HgPbSSe in #160, under an applied pressure of 1 GPa; PBEsol; a-axis lattice constant: 4.096 angstrom; lattice constant c: 19.65 angstrom; D_calc: 9.051 g/cm³; average nearest-neighbour interatomic distance: 2.823 angstrom; min. Se–1NN distance: 2.842 angstrom; d_max from Se to its first coordination shell: 2.994 angstrom
GeSi2O6 in #21, (001) plane strained biaxially by +0.8%; PBEsol; mean atomic volume: 14.7 Å3/atom
W3NbSe5Te3 in #8, (100) plane strained biaxially by +3%; rev-vdW-DF2; strain-induced change in total energy: 21.86 meV atom⁻¹; direction-averaged in-plane stress σ_ip (positive for tension): 4.807 GPa
ZrTi2CN2 in #139, (110) plane strained biaxially by -1.5%; SevenNet-0 (machine-learned potential); mean atomic volume: 10.7 Å3/atom
ordered W0.5Mo0.5S2 in #187, under an applied pressure of 1.5 GPa; GFN1-xTB (tight binding); lowest optical-branch frequency at the BZ center (negative for an imaginary mode): 26.56 cm-1
zinc-blende HfC; PBE; compression modulus: 158 GPa [expt.: HfC (Fm-3m): bulk modulus = 241 GPa (298 K)]
VMgAsO6 in #8, +1.5% [001] uniaxial strain; r²SCAN; strain-induced change in total energy: 0.767 meV atom⁻¹; uniaxial stress (+ tensile, − compressive): 1.566 GPa
TlIr2Si2 in #164; PBEsol; lowest optical-branch frequency at the BZ center (negative for an imaginary mode): -55.92 cm-1
PbRbI2Br in #123, under an applied pressure of 4 GPa; PBE (remark: doubtful: the gap is so narrow that the bands may be inverted); hole conductivity effective mass (directional harmonic mean): 0.023 m_e
Na2CO3 in #12; PBE+D3; mean atomic volume: 11.6 Å3/atom [expt.: volume = 11.39 Å³/atom (110 K, diffraction)]
AlNiIrCu in #160; LDA; N(E) within ~0.2 eV of E_F: 0.758 states/eV per atom
Hf3ZrC3O in Pmmm; MACE-MPA-0 (machine-learned potential); ΔE_f: -1.46 eV/atom
BaSrHf2O6 in Fm-3m; PET-OMat-S+D3(BJ) (machine-learned potential); mean atomic volume: 14.3 Å3/atom
GeBiSbTe4 in P2/m, +3% biaxial strain in the (100) plane; PBE; computed energy gap: 0.00 eV [expt.: unstrained GeBiSbTe4 (trigonal, R-3m): band gap = 0.2 eV]
NiSi in #59, +2.4% [010] uniaxial strain; MACE-MPA-0 (machine-learned potential) (remark: doubtful: it relaxed to a cell whose proportions differ from the given one's by over 8%); mean atomic volume: 11.6 Å3/atom [expt.: unstrained NiSi (Pnma): volume = 12.09 Å³/atom (diffraction)]
NiS in #225, (001) plane strained biaxially by +0.5%; BLYP; density of states at the Fermi level: 0.789 states/eV per atom; mean carrier speed at the Fermi energy: 6.111 10⁵ m/s; strain-induced change in total energy: 0.410 meV atom⁻¹; direction-averaged in-plane stress σ_ip (positive for tension): 1.051 GPa
ordered ScIn0.5Ga0.5O3 in #146, (0001) plane strained biaxially by +0.5%; PW91 (remark: doubtful); hole conductivity effective mass (directional harmonic mean): 2.658 m_e
BiNiO3 in R3c; PBE; mean atomic volume: 11.7 Å3/atom
Cd4PTe2Br in #25, +2.4% [100] uniaxial strain; PBE; a-axis lattice constant: 4.667 angstrom; lattice constant b: 9.355 angstrom; lattice constant c: 6.279 angstrom; D_calc: 4.941 g/cm³; average nearest-neighbour interatomic distance: 2.663 angstrom; min. Te–1NN distance: 2.778 angstrom
GeC in Cm, +2.4% uniaxial strain along [010]; PET-OMAD-S (machine-learned potential); strain-induced change in total energy: 6.041 meV atom⁻¹; uniaxial stress (+ tensile, − compressive): 6.267 GPa
Li2ClBr in P3m1, +2% biaxial strain in the (0001) plane, other dimensions held; r²SCAN; lowest optical-branch frequency at the BZ center (negative for an imaginary mode): 63.56 cm-1; average electronic part of the relative permittivity: 2.492
ordered Sr0.5Ca0.5TiO3 in #225; PBEsol; ΔE_f: -3.24 eV/atom
ordered Cd0.5Zn0.5O in #156, (0001) plane strained biaxially by +1.5%; r²SCAN; strain-induced change in total energy: 2.597 meV atom⁻¹; direction-averaged in-plane stress σ_ip (positive for tension): 2.008 GPa
Ge; PBEsol; compression modulus: 68 GPa [expt.: bulk modulus = 77 GPa (298 K)]
CuAlO2 in Pna21; PBEsol; ΔE_f: -1.95 eV/atom
SnPbTe2 in #166; LDA; compression modulus: 50 GPa
Ge9C in #8; PET-MAD-S 1.6 (machine-learned potential); Debye temperature derived from elastic moduli: 363.9 K
tetragonal MoB, biaxially strained by -3.6% in the (110) plane, cell otherwise fixed; LDA; average nearest-neighbour interatomic distance: 2.012 angstrom; min. B–1NN distance: 1.810 angstrom; d_max from B to its first coordination shell: 1.810 angstrom
cubic HfO2 in Fm-3m, at 9 GPa; MS2; computed energy gap: 4.09 eV [expt.: HfO2 (P21/c) at ambient pressure: band gap = 5.9 eV]
ordered Si2.5Ge0.5C2 in #44, -3% [010] uniaxial strain; PBEsol; computed energy gap: 0.00 eV
NbGaPb2O6 in #123; PBE; mean atomic volume: 13.0 Å3/atom
Ba2SbTaO6 in #123, under an applied pressure of 8 GPa; r²SCAN; mean atomic volume: 14.3 Å3/atom